Simulation summary

| Crystal | Space group | Case | Functional | K_0 [GPa] | lab value |
|---|---|---|---|---|---|
| hexagonal ordered Ta₀.₅Nb₀.₅P | P6̄m2 | - | r²SCAN | 201 | - |
| cubic lanthanum selenide LaSe | Fm3̄m | fixed LaS cell | PBEsol | 124 | unstrained LaSe (Fm-3m): bulk modulus 74 GPa (powder, synchrotron X-ray diffraction in a diamond anvil cell) |
| Heusler HfNi2Al | Fm-3m | - | PBEsol | 175 | - |
| tetragonal vanadium ruthenium nitride VRuN | P4/nmm | - | PET-OMAD-S (machine-learned potential) | 297 | - |
| cubic ordered Na₀.₇₅Li₀.₂₅ | Fm3̄m | - | PBEsol | 9 | - |
| marcasite FeS₂ | Pnnm | - | PET-OMAD-S (machine-learned potential) | 163 | bulk modulus 146.5 GPa (powder, high-pressure X-ray diffraction) |
| tetragonal indium aluminum nitride InAl₂N₃ | I4̄m2 | - | PBEsol | 178 | - |
| alpha-Zr | P63/mmc | - | PBEsol | 99 | bulk modulus 94.9 GPa (298 K) |
| rhombohedral ordered CdS₀.₅Te₀.₅ | R3̄m | - | PBEsol | 67 | - |
| AlB2-type YB2 | P6/mmm | - | PBEsol | 173 | - |
| TiW3Al2C2 | P3m1 | - | PBEsol | 200 | - |
| cubic ordered In₀.₂₅Al₀.₇₅P | P4̄3m | - | PBEsol | 82 | - |